{"formula": "SnRbCsBr₂Cl₄", "sg": "I4̄m2, no. 119", "case": "shear strain of +3% between the [100] and [001] directions", "xc": "GGA-PBEsol", "theoretical smallest direct gap [eV]": 1.912}
{"formula": "ordered Ge₀.₅Si₀.₅O₂", "sg": "Cmmm, no. 65", "xc": "PBE0@PBE", "theoretical smallest direct gap [eV]": 5.804}
{"formula": "ScAlN2", "sg": "C2/m", "case": "+1% biaxial strain in the (001) plane", "xc": "GGA-PBEsol", "theoretical smallest direct gap [eV]": 1.540}
{"formula": "GaB2N2As", "sg": "Cm", "case": "+2.4% biaxial strain in the (001) plane", "xc": "PBE0@PBE", "theoretical smallest direct gap [eV]": 2.513}
{"formula": "AuKH₂O₂", "sg": "Pm, no. 6", "case": "lattice fixed to that of KAgH₂O₂", "xc": "HSE", "theoretical smallest direct gap [eV]": 2.272}
{"formula": "SiPCl", "sg": "P1", "case": "+1.6% uniaxial strain along [001]", "xc": "HSE06@PBE", "theoretical smallest direct gap [eV]": 1.472}
{"formula": "zinc-blende SiGe", "sg": "F-43m", "xc": "PW91", "theoretical smallest direct gap [eV]": 1.641}
{"formula": "SnHfS₄", "sg": "P3̄m1, no. 164", "xc": "HSE06@PBE", "theoretical smallest direct gap [eV]": 2.516}
{"formula": "ordered Sn₀.₁₂₅Ge₀.₁₂₅Si₀.₇₅O₂", "sg": "C2, no. 5", "case": "ε_biax = +1% in the (010) plane", "xc": "GGA-PBEsol", "theoretical smallest direct gap [eV]": 3.919}
{"formula": "CdBa₃F₈", "sg": "Pm, no. 6", "case": "+2.4% uniaxial deformation along [100]", "xc": "HSE06@PBE", "theoretical smallest direct gap [eV]": 6.979}
{"formula": "potassium hexachlorotitanate(IV)", "sg": "Fm3̄m, no. 225", "xc": "LDA", "theoretical smallest direct gap [eV]": 1.897}
{"formula": "In3P2As", "sg": "I-4m2", "case": "+1.6% biaxial strain in the (100) plane, other dimensions held", "xc": "HSE", "theoretical smallest direct gap [eV]": 0.788}
{"formula": "Cr₂BiAgO₈", "sg": "I4̄, no. 82", "case": "shear strain of +1.8% between the [100] and [001] directions", "xc": "GGA-PBEsol", "theoretical smallest direct gap [eV]": 1.318}
{"formula": "Sr3PCl3", "sg": "Pm-3m", "xc": "HSE03", "theoretical smallest direct gap [eV]": 2.134}
{"formula": "MgTa2O6", "sg": "P42/mnm", "case": "-1.6% uniaxial strain along [001]", "xc": "GGA-PBE", "theoretical smallest direct gap [eV]": 2.902, "lab value": "MgTa2O6 (P42/mnm): optical gap 4.28 eV (at an unstated temperature, from the absorption edge in transmission, on a single crystal)"}
{"formula": "zinc-blende aluminum monophosphide", "sg": "F4̄3m, no. 216", "xc": "HSE", "theoretical smallest direct gap [eV]": 4.042, "lab value": "smallest direct gap 3.62 eV (zincblende, 300 K, excitonic gap, photoluminescence)"}
{"formula": "Zn₅MgO₆", "sg": "P3m1, no. 156", "case": "+1% uniaxial deformation along [11̄00]", "xc": "HSE06@PBE", "theoretical smallest direct gap [eV]": 2.791}
{"formula": "Ca3BN3", "sg": "P4/mmm", "case": "+2.25% uniaxial strain along [100]", "xc": "HSE06@PBE", "theoretical smallest direct gap [eV]": 1.536}
{"formula": "wurtzite CdTe", "sg": "P63mc", "case": "started as wurtzite", "xc": "LDA", "theoretical smallest direct gap [eV]": 0.438, "lab value": "CdTe (P63mc): band gap 1.47 eV (film, UV-Vis absorption)"}
{"formula": "ordered AlAs₀.₁₂₅P₀.₃₇₅Sb₀.₅", "sg": "R3m, no. 160", "xc": "PBE0@PBE", "theoretical smallest direct gap [eV]": 1.718}
{"formula": "AlGa₅As₆", "sg": "P3m1, no. 156", "case": "+1.6% uniaxial deformation along [11̄00]", "xc": "HSE06@PBE", "theoretical smallest direct gap [eV]": 0.840}
{"formula": "Ga4PAs3", "sg": "I-42m", "case": "-4.5% biaxial strain in the (001) plane", "xc": "TASK", "theoretical smallest direct gap [eV]": 1.868, "lab value": "Ga4PAs3 (alloy, F-43m): band gap 1.72 eV (film, photoluminescence)"}
{"formula": "ordered Mg₀.₇₅Cd₀.₂₅Ge₀.₅Si₀.₅N₂", "sg": "P1, no. 1", "xc": "HSE06@PBE", "theoretical smallest direct gap [eV]": 4.104}
{"formula": "ZnGeO₂", "sg": "P4/nmm, no. 129", "xc": "r²SCAN", "theoretical smallest direct gap [eV]": 2.406}
{"formula": "Al₄In₂PAs₅", "sg": "Cm, no. 8", "xc": "WC", "theoretical smallest direct gap [eV]": 1.117}
{"formula": "Cd₂MgSSe₂", "sg": "Imm2, no. 44", "xc": "AM05", "theoretical smallest direct gap [eV]": 1.281}
{"formula": "HfTi3O8", "sg": "Cmmm", "case": "+1% biaxial strain in the (001) plane, other dimensions held", "xc": "LDA", "theoretical smallest direct gap [eV]": 2.027}
{"formula": "Sn₆O₅Se", "sg": "Amm2, no. 38", "xc": "rev-vdW-DF2", "theoretical smallest direct gap [eV]": 1.014}
{"formula": "ordered Sn₀.₅Si₀.₅O₂", "sg": "Cmmm, no. 65", "case": "ε_biax = -1% in the (001) plane", "xc": "PW91", "theoretical smallest direct gap [eV]": 2.166}
{"formula": "Si3Ge3N8", "sg": "Pm", "xc": "PBE0@PBE", "theoretical smallest direct gap [eV]": 5.635}
{"formula": "TiSe₂O₆", "sg": "P2₁/c, no. 14", "xc": "PBE0+D3(BJ)-ATM", "theoretical smallest direct gap [eV]": 4.794}
{"formula": "InPO4", "sg": "Cmmm", "xc": "mBJ", "theoretical smallest direct gap [eV]": 3.017}